Computed values

Al2 Ga1 In3 Se6, ultrathin sheet by HSE06@PBE => calculated band-gap energy 2.76 eV
Bi2Te2S (space group R3m), sheet, 1 layer by HSE06@PBE => calculated band-gap energy 1.76 eV; vs experimental value: bulk Bi2Te2S (R-3m): band gap = 0.22 eV (polycrystal, from the Seebeck coefficient against temperature)
anatase TiO2 (space group I41/amd), (110) surface, 6.7 Å film by LDA+U => calculated band-gap energy 2.55 eV; vs experimental value: bulk TiO2 (anatase, I41/amd): band gap = 3.2 eV
(100)-oriented Si2 Ta1 Ti1 surface (space group #71), film thickness 8.9 Å by DFT-LDA => calculated band-gap energy 0.00 eV
(100)-oriented Cu2 Mg2 Sb1 Sn1 surface (space group #31), film thickness 4.3 Å by GGA-PBEsol => calculated band-gap energy 0.00 eV
Al3 Ga2 N6 Sc1 (space group #1) by HSE03 => calculated band-gap energy 4.12 eV
(110)-oriented O1 S1 Zn2 surface (space group #123), film thickness 9.5 Å by HSE => calculated band-gap energy 1.92 eV; vs experimental value: ZnO0.5S0.5 (alloy): band gap = 2.6 eV (films by pulsed laser deposition and ALD)
Cr1 F6 V1 (space group #148) by HSE => calculated band-gap energy 3.66 eV
cubic silver oxide by HSEsol => calculated band-gap energy 1.19 eV; vs experimental value: band gap = 1.4 eV (direct, approximate)
ordered Mg0.5Zn0.5O, slab model of the (110) surface, ~8 Å thick ({100} of the parent cubic lattice), outermost Zn replaced by Sn by GGA-PBEsol => calculated band-gap energy 1.82 eV
ordered InSe0.5S0.5 (space group #160), ultrathin sheet, 4-layer stack by HSE06@PBE => calculated band-gap energy 1.35 eV
ordered Hf0.5Zr0.5C (space group #187) by PW91 => calculated band-gap energy 0.00 eV
sulvanite-type Cu3TaSe4 (space group P-43m) by PBEsol+U => calculated band-gap energy 1.77 eV; vs experimental value: band gap = 2.43 eV (powder, optical absorption)
antifluorite Mg2Ge (space group Fm-3m) by PBEsol+D3(BJ) (remark: doubtful: the gap is so narrow that the bands may be crossed or inverted) => calculated band-gap energy 0.03 eV; vs experimental value: band gap = 0.57 eV (optical indirect gap)
(110)-oriented beta-GaAlO3 surface, film thickness 5.8 Å by HSE06@PBE => calculated band-gap energy 4.77 eV; vs experimental value: GaAlO3 (alloy, R-3c): band gap = 6.45 eV (film, XPS energy-loss onset)
ordered Al0.5Ga0.5Sb (space group #115) by DFT-LDA => calculated band-gap energy 0.48 eV
InSc2N3 (space group Immm), (001) surface, 9.6 Å film by DFT-LDA => calculated band-gap energy 0.67 eV
antifluorite Rb2Se (space group Fm-3m), (110) surface, 23.0 Å film by r²SCAN+D3(BJ)-ATM => calculated band-gap energy 2.00 eV
As2 In3 P1 (space group #20) by GGA-PBEsol => calculated band-gap energy 0.00 eV; vs experimental value: As2 In3 P1 (alloy, F-43m): band gap = 0.7 eV (0 K, transmission edge and photoluminescence)
ordered YTa0.5Nb0.5O4 (space group #1) by GGA-PBE => calculated band-gap energy 2.83 eV
ordered Cu3Sn0.5Si0.25Ge0.25 (space group #42) by GGA-PBE => calculated band-gap energy 0.00 eV
(100)-oriented Co1 Fe2 surface (space group #69), film thickness 7.1 Å by WC => calculated band-gap energy 0.00 eV
(100)-oriented ordered In0.5Ga0.5P surface (space group #31), film thickness 4.0 Å by HSE06@PBE => calculated band-gap energy 2.70 eV; vs experimental value: In0.5Ga0.5P (phase not stated): band gap = 1.83 eV (p-type)
Mn1 Ni3, slab model of the (111) surface, t ≈ 8 Å, outermost Ni atoms replaced with Pd by WC => calculated band-gap energy 0.00 eV